Simulation summary

[rVV10] digallium pentatelluride in C2/m, monoclinic, sheet, 2 layers: calculated smallest direct gap = 0.604 eV; vs lab value: Ga2Te5 (I4/m): smallest direct gap = 1.36 eV (film, optical absorption corrected for scattering)
[DFT-HSE06] AlGaSc in Pnma, orthorhombic, (001) slab, 7.9 Å film: calculated band gap = 0.00 eV